First-principles data

ZrBe2H (#187); phonons alone in r2SCAN, at 300 K; electronic mean free path ℓ at T = 300 K calculated with r²SCAN: 9.0 nm
cobalt thiophosphate (CoPS3) (#12); r2SCAN meta-GGA; crystal density: 3.11 g/cc; energy relative to competing phases: 35 meV per atom; energy of cohesion: 3.76 eV atom⁻¹
KYNi3As3O (#129); r2SCAN, from the Fermi surface; average plasma frequency: 4.33 eV
BaZnOTe (#160); evGW0; calculated band gap Eg: 3.33 eV
RbClO4 (F-43m); HSE06 hybrid DFT; volume: 19.4 Å^3/atom [experimental value: volume 18.65 Å³/atom (diffraction)]
LiPdSb (#216); anisotropic Eliashberg theory in PBEsol; anisotropic Eliashberg Tc: 1.0 K
CsRbPb2F6 (#38); r2SCAN meta-GGA; crystal density: 5.67 g/cc; energy relative to competing phases: 16 meV per atom; energy of cohesion: 3.93 eV atom⁻¹
TaNbO4Cl2 (#6); HSE06+D3; volume: 15.5 Å^3/atom
LiBaBS3 (#14); r2SCAN+rVV10; calculated Kane parameter Ep for the transition across the lowest direct bandgap: 0.00 eV
LiTm2PS2 (R3m), temperature: 300; r2SCAN meta-GGA; lattice thermal conductivity along the most conductive direction at 300 K (BTE, r2SCAN): 9.35 W/m·K; direction-averaged phonon thermal conductivity of the isotopically pure crystal at 300 K from the Boltzmann transport equation with r2SCAN: 7.25 W/m·K; 4ph scattering rate Γ_4ph normalised by the total rate for heat-carrying modes at 300 K (BTE with r2SCAN force constants): 9 %; phonon mean free path at 50% cumulative lattice thermal conductivity at 300 K (BTE, r2SCAN): 61.9 nm
Cs2LiPS4 (#70); r2SCAN meta-GGA; ion-clamped dielectric constant (r²SCAN): 3.17
CsSbF4 (Pmmn); r2SCAN+rVV10; ΔEf: -2.69 eV atom⁻¹
half-Heusler MgPdSb (F-43m); DFT (PBE); net magnetic moment μ: 0.00 μB per atom
RbZnAlP2 (P63mc), temperature: 300; Boltzmann equation in r2SCAN; orientation-averaged phonon thermal conductivity at 300 K from r²SCAN Boltzmann transport calculations: 5.54 W/m·K; ratio of coherence conductivity κc to total lattice thermal conductivity κL at 300 K (BTE with the r2SCAN functional): 2 %
sodium metagallate (NaGaO2) (#166), compare: structure; BEEF-vdW; DFT formation energy E_form (BEEF-vdW): -1.811 eV atom⁻¹; σ(ΔEf) over the BEEF-vdW ensemble: 0.205 eV atom⁻¹; standard deviation σ of ΔE vs. the lower-energy crystal structure in the trial report: 33 meV per atom; percentage of ensemble members favoring it over the trial's reported lower-energy structure: 2 %
PdSbPo (P213); r2SCAN meta-GGA; volume: 25.3 Å^3/atom
Rb2Au3Bi (#160); DFT (PBE); net magnetic moment μ: 0.00 μB per atom
Li5VB4 (R-3m); r2SCAN meta-GGA; volume: 12.9 Å^3/atom
barium disulfide (BaS2) (#15); r2SCAN meta-GGA; crystal density: 3.74 g/cc; energy relative to competing phases: -8 meV per atom; energy of cohesion: 4.32 eV atom⁻¹ [experimental value: density 3.84 g/cm³ (YbS2 type, single crystal, X-ray density, X-ray diffraction)]
Hg2Mo3Te3 (#187); r2SCAN+rVV10; crystal density: 8.03 g/cc; energy relative to competing phases: 84 meV per atom; energy of cohesion: 3.48 eV atom⁻¹; electronic DOS g(EF): 0.59 per eV per atom
KSrIrH6 (#216); G₀W₀@r2SCAN (with r2SCAN's spin-orbit coupling added); calculated G0W0+SOC direct band gap: 5.09 eV; calculated energy difference between the lowest direct and fundamental quasiparticle gaps (G₀W₀ including spin–orbit coupling): 0.06 eV
ZrOSe (#129); DD-r2SCANH with spin-orbit coupling; difference between the lowest direct and fundamental band gaps (E_dir − Eg) in DD-r2SCANH: 0.00 eV
Li3AlAs2 (#72); r2SCAN with independent particles and HSE06's gap, where absorption reaches 1 per μm (remark: by direct transitions alone, 0.76 eV above the indirect gap); absorption onset (α = 1 μm⁻¹): 2.46 eV
perfluoroammonium tetrafluoroborate ((NF4)(BF4)) (#215); optB86b-vdW; ΔEf: -1.51 eV atom⁻¹
BaMg4Hg5 (#166); r2SCAN+rVV10; hyperbolic bandwidth: 0.00 eV; C* (CIE L*C*h): 3; CIE 1976 lightness (L*): 92; a* value: -3; b* value: 2; plasma energy (minimum over polarisation directions): 2.88 eV
CsKTe3 (#44); r2SCAN+rVV10; calculated Kane parameter Ep for the transition across the lowest direct bandgap: 0.00 eV
SrAlSiN3 (#9); r2SCAN meta-GGA; static dielectric constant: 11.9
BaSn4Te5 (#87); r2SCAN+rVV10; crystal density: 6.06 g/cc; energy relative to competing phases: 51 meV per atom; energy of cohesion: 3.46 eV atom⁻¹
Hf2Ge2Te5Se (#8), gap: G0W0, wavelength: 1064, thickness: 500; r2SCAN+rVV10; calculated Kane parameter Ep for the transition across the lowest direct bandgap: 0.01 eV
Li7Lu2Ir3 (P4/mmm); r2SCAN meta-GGA; ΔEf: -0.34 eV atom⁻¹
Ca2Pt2Hg (#71); r2SCAN meta-GGA; ΔEf: -0.89 eV atom⁻¹
K2Pb2O3 (R32); HSE06 hybrid DFT; calculated smallest valence-to-conduction band separation at the same k-point: 2.60 eV